Crystal & Space group & System & Functional & Remark & Computed band gap [eV] & experiment \\
\hline
cubic ytterbium dodecaboride(001) surface & #225 & 3.7 Å film & HSE06 & 4f levels left out & 0.0 & bulk YbB12 (cubic UB12-type, Fm-3m): band gap 0.01 eV (high-resolution photoemission spectroscopy) \\